First-principles data

cubic Ga₄N in Pm-3m by r²SCAN (remark: doubtful: it includes the strain energy of another functional's geometry) -> energy of formation 0.49 eV/atom
orthorhombic SnTiBa₂O₆ in Pmm2, -1% isotropic strain within the (001) plane by rigid-ion Morse (force field) (remark: doubtful) -> volume 13.3 Å³/atom
orthorhombic AlRhMo in Pmmm by r²SCAN -> computed band gap 0.00 eV
trigonal ordered In₀.₁₂₅Ga₀.₈₇₅Sb in P3m1 by PET-MAD-S 1.6+D3(BJ) (machine-learned potential) -> volume 29.2 Å³/atom
orthorhombic SnWO₄ in Pnna, biaxially strained by +2.4% in the (010) plane, cell otherwise fixed by GGA-PBEsol -> energy relative to the unstrained cell 7.769 meV/atom, mean in-plane stress, positive in tension 3.928 GPa
ZnGeN2 in P21/c by DFT-LDA -> volume 11.5 Å³/atom; vs observed: ZnGeN2 (Pna21): volume = 11.40 Å³/atom (diffraction)
hexagonal AuLiTe in P6₃/mmc by PET-MAD-S 1.6 (machine-learned potential) (remark: without LO-TO splitting) -> top optical phonon 201 cm-1
Bi₂As₄Se₆Te₃, 2D sheet by r²SCAN -> ionization energy 5.76 eV
monoclinic SnSi₂O₆ in C2, -1.6% isotropic strain within the (001) plane by rigid-ion Morse (force field) (remark: doubtful: it relaxed to a cell whose proportions differ from the given one's by over 8%) -> energy relative to the unstrained cell 1.462 meV/atom, mean in-plane stress, positive in tension -0.984 GPa
orthorhombic ordered Ba₀.₅Ca₀.₅TiO₃ in Pmm2 by r²SCAN (remark: doubtful: it includes the strain energy of another functional's geometry) -> energy of formation -3.42 eV/atom
As₂Te₃, 2D sheet by PBE0@PBE -> computed band gap 1.53 eV
rhombohedral ordered Cd₀.₅Zn₀.₅O in R-3m by DFT-LDA -> density of states within about 0.2 eV of the Fermi level 0.174 states/eV per atom
LiInO2 in I41/amd by GGA-PBEsol -> mean electron mass 0.29 m_e
tetragonal LiKSe in P4/nmm, +1.6% [100] uniaxial strain by PBE+D4 -> static permittivity 8.5
hexagonal Zr₂HfN₃ in P-6m2, biaxially strained by +1% in the (0001) plane, cell otherwise fixed by AM05 -> density of states within about 0.4 eV of the Fermi level 0.244 states/eV per atom
tetragonal ordered Hf₀.₂₅Ti₀.₂₅Zr₀.₅O₂ in I-42m, biaxially strained by +1.5% in the (110) plane, cell otherwise fixed by GGA-PBE -> lowest optical phonon at the zone centre (negative if imaginary) 78.59 cm⁻¹, mean electronic relative permittivity 5.568, long-wavelength refractive index (mean over directions) 2.360
SrPbNb2O6 in P4/mmm by MACE-MPA-0 (machine-learned potential) -> lowest optical phonon at the zone centre (negative if imaginary) 24.31 cm⁻¹
theta-TaN in P-6m2, biaxially strained by +1% in the (0001) plane, cell otherwise fixed by GGA-PBE (remark: without LO-TO splitting) -> top optical phonon 513 cm-1
trigonal TaHfN₂ in P-3m1 by rev-vdW-DF2 -> lowest optical phonon at the zone centre (negative if imaginary) 123.5 cm⁻¹
orthorhombic TiPO₄ in Cmcm by GGA-PBE -> computed band gap 0.00 eV
orthorhombic ordered W₀.₅Mo₀.₅ in Pmm2, +1.2% [010] uniaxial strain by GGA-PBEsol (remark: doubtful) -> energy relative to the unstrained cell 2.164 meV/atom
Pd2Cu in Cmcm, at 8 GPa by GGA-PBEsol -> lattice constant a 3.674 Å, lattice constant b 11.32 Å, lattice constant c 3.770 Å, density 11.70 g/cm³, mean distance to the nearest neighbour 2.604 Å, mean distance from the Cu site to its 12 nearest neighbours 2.637 Å
rhombohedral Al₂BiLaO₆ in R32 by r²SCAN -> volume 10.8 Å³/atom
LiAg7O4 in R-3m by r²SCAN -> hole mass (harmonic mean over directions) 0.542 m_e